Simulation summary

compound	space group	system	functional	result	experiment
CaAg2GeS4	I-42m	-	GGA-PBEsol	theoretical VBM–CBM gap 0.00 eV	-
CO$_{2}$	Pbcn, orthorhombic	-	HSE06+BSE	binding energy of the lowest Q = 0 exciton 4.563 eV; refractive index at λ = 589 nm from the Bethe–Salpeter equation 1.491	CO2 (cubic): refractive index = 1.4 (at 589 nm, solid CO2)
B$_{2}$SbAs	P3m1, trigonal	-	PET-MAD-S 1.6 (machine-learned potential)	configurational energy relative to the ordered Cm structure containing 44% unlike pairs 7.509 meV per atom	-
Ca$_{8}$Zn$_{6}$AlCd	Cmmm, orthorhombic	-	GGA-PBEsol	V/N 24.2 A^3/atom	-
SrCuSeF	P4/nmm, tetragonal	-1.5% (001) biaxial strain	HSE	theoretical minimum direct band gap 2.566 eV; median optical excitation energy 7.178 eV	SrCuSeF (P4/nmm): band gap = 2.8 eV (film, UV-vis-NIR optical transmission)
Au$_{6}$PNbS$_{8}$	P$\bar{4}$m2, tetragonal	-	SevenNet-l3i5 (machine-learned potential)	V/N 30.0 A^3/atom	-
PbBF$_{5}$	Pmn2$_{1}$, orthorhombic	-	MGGAC	median optical excitation energy 9.848 eV	-
Ta$_{2}$Sn$_{2}$S$_{7}$Se	P3m1, trigonal	shear strain of +1.5% between the [11$\bar{2}$0] and [1$\bar{1}$00] directions	rVV10	N(E) within ~0.4 eV of E$_{F}$ 0.347 states/eV per atom; E$_{strain}$ 0.710 meV per atom; shear stress component 0.704 GPa	-
Sr$_{2}$Cu$_{2}$CoO$_{2}$Se$_{2}$	I4/mmm, tetragonal	-	PBEsol+DMFT	theoretical VBM–CBM gap 1.82 eV	-
In$_{2}$ZrC	P6$_{3}$/mmc, hexagonal	-	BEEF-vdW	bulk modulus B 88 GPa	-
ZnGa$_{2}$SiO$_{6}$	P$\bar{6}$m2, hexagonal	-	rev-vdW-DF2	enthalpy of formation -1.93 eV per atom	-
Ta$_{4}$CrMn$_{3}$	P4/mmm, tetragonal	-	vdW-DF-C09	N(E) within ~0.2 eV of E$_{F}$ 0.641 states/eV per atom; maximum spin magnetic moment on a single atom 0.001 Bohr magnetons	-
PtNi7	P-6m2	+1.5% uniaxial strain along [11-20], other dimensions held	r²SCAN	N(E) within ~0.2 eV of E$_{F}$ 1.506 states/eV per atom; spin polarization ratio near the Fermi energy -79.91 %; maximum spin magnetic moment on a single atom 0.783 Bohr magnetons	-
Ti2CoIrGe2	Pmc21	-	r²SCAN	V/N 14.4 A^3/atom	-
Sc$_{2}$OsAg	P4/mmm, tetragonal	-	PBEsol+SOC	theoretical VBM–CBM gap 0.00 eV	-
Ta$_{3}$Co	Cmcm, orthorhombic	-	PET-OMat-S (machine-learned potential)	enthalpy of formation 0.00 eV per atom	-